First-principles data

| compound | space group | case | method | result | experiment |
|---|---|---|---|---|---|
| orthorhombic CoHfSi | Pnma, No. 62 | biaxially strained by -1.2% in the (001) plane | DFT (r2SCAN) | electronic DOS in a window of about ±0.4 eV centered on the Fermi energy 0.640 states/eV per atom; E(ε) − E(0) 4.301 meV/atom; mean biaxial stress (tension positive) -3.932 GPa | - |
| orthorhombic Ni$_{3}$CuV$_{4}$ | Fmm2, No. 42 | - | PET-OMAD-S (machine-learned potential) | V/N 11.6 A^3/atom | - |
| orthorhombic CuPtF$_{4}$ | Immm, No. 71 | -1.5% uniaxial strain parallel to [100] | DFT (r2SCAN) | a 2.866 Å; cell parameter along the b axis 7.057 Å; unit-cell edge length c 7.755 Å; ρ$_{calc}$ 7.085 g/cc; ⟨d$_{NN}$⟩ 1.943 Å; shortest Pt–X distance (X in the first shell) 1.976 Å | - |
| monoclinic CdSbS$_{2}$Cl | C2/m, No. 12 | - | HSE12 | effective mass of electrons 0.38 m_e | - |
| rhombohedral CsBr$_{3}$ | R-3m, No. 166 | - | DFT (LDA) | C11 11.07 GPa; C12 11.08 GPa; C13 8.23 GPa; C33 11.61 GPa; C44 -1.05 GPa | - |
| monoclinic GaAl$_{3}$Os$_{2}$ | C2, No. 5 | - | AM05 | effective mass of electrons 0.54 m_e | - |
| NbW3Se5Te3 | P3m1 | +3% uniaxial strain along [0001] | rVV10 | electronic DOS in a window of about ±0.4 eV centered on the Fermi energy 0.299 states/eV per atom; E(ε) − E(0) 3.036 meV/atom; stress along the uniaxial loading direction (positive for tension) 1.243 GPa | - |
| tetragonal Al$_{6}$Sn$_{4}$TiHf | I-42m, No. 121 | - | DFT (PBEsol) | ΔH$_{f}$ -0.19 eV/atom | - |
| triclinic C$_{9}$H$_{4}$Cl$_{3}$IO | P-1, No. 2 | under 3 GPa | optB86b-vdW | calculated direct gap E$_{g}$,dir 3.198 eV | - |
| rhombohedral IrTe$_{6}$Br$_{3}$ | R-3c, No. 167 | +1.5% uniaxial strain parallel to [0001] | HSE06@PBE | calculated direct gap E$_{g}$,dir 1.698 eV | - |
| trigonal Al$_{3}$GaSbAs$_{3}$ | P3m1, No. 156 | - | DFT (r2SCAN) | effective mass of electrons 0.10 m_e | - |
| trigonal Al$_{2}$Ga$_{6}$Se$_{5}$S$_{3}$ | P3m1, No. 156 | - | HSE06+D3 | calculated direct gap E$_{g}$,dir 2.402 eV; reciprocal of the direction-averaged inverse hole effective mass 0.654 m_e | - |
| orthorhombic AlGaO$_{3}$ | Cmcm, No. 63 | - | DFT (r2SCAN) | calculated energy gap 3.59 eV | AlGaO3 (alloy, R-3c): band gap = 6.45 eV (film, XPS energy-loss onset) |
| hexagonal SbCl$_{5}$ | P6$_{3}$/mmc, No. 194 | - | TASK | calculated energy gap 2.85 eV | - |
| cubic HgKCl$_{3}$ | Pm-3m, No. 221 | - | DFT (PBEsol) | electronic DOS in a window of about ±0.2 eV centered on the Fermi energy 0.133 states/eV per atom; G$_{H}$ 9.58 GPa; E$_{VRH}$ 26.30 GPa; C11 55.00 GPa; C12 24.10 GPa; C44 6.89 GPa | - |
| Ba4SiF4 | C2/m | - | PET-MAD-S 1.6 (machine-learned potential) | bulk modulus 31 GPa | - |